crystal	symmetry	measured	functional	result
TaTi2N3	P63/mmc	-	DFT-r2SCAN	net spin moment 0.00 Bohr magnetons per atom
CrO2	Pbcn	CrO2 (P42/mnm): volume 9.50 Å³/atom (diffraction)	r²SCAN+rVV10	atomic volume 9.2 Å³ per atom
Be2SiO4	Pc	Be2SiO4 (phenazite, R-3): density 3 g/cm³ (298 K)	DFT-r2SCAN	mass density 3.00 g cm⁻³; energy relative to competing phases 75 meV atom⁻¹; cohesive energy of the solid 6.31 eV atom⁻¹
Sc2TiN3	I4/mmm	-	DFT-r2SCAN	atomic volume 10.7 Å³ per atom
In2NbTi2Ca	P4/mmm	-	DFT-r2SCAN	atomic volume 21.3 Å³ per atom
Mg2TaCu3As4	P-42m	-	HSEsol	computed energy band gap 1.28 eV
Zn4SrGe(11-20) surface	P-6m2	-	DFT-r2SCAN	electron work function 3.79 eV
ZrPbO3	Pbam	-	DFT-r2SCAN	computed energy band gap 3.27 eV
CdMn7In16O32	Cm	-	r²SCAN+U	atomic volume 13.3 Å³ per atom
Sn18Zn4Sr4Ge	I-43m	-	DFT-r2SCAN	net spin moment 0.00 Bohr magnetons per atom
Sr2RuC18H18Br6	P-1	-	r²SCAN+rVV10	mass density 3.02 g cm⁻³; energy relative to competing phases 99 meV atom⁻¹; cohesive energy of the solid 4.83 eV atom⁻¹
V2H(111) surface	P42/mnm	-	DFT-r2SCAN	surface formation energy 1.84 J/m²
La5Ca	C2/m	-	DFT-r2SCAN	net spin moment 0.00 Bohr magnetons per atom
InGa3	Pm-3m	-	r²SCAN+rVV10	net spin moment 0.00 Bohr magnetons per atom
CsNi2CoO6	Cmcm	-	r²SCAN+U	net spin moment 0.00 Bohr magnetons per atom
Sn18Ge5	I-43m	-	DFT-r2SCAN	atomic volume 35.3 Å³ per atom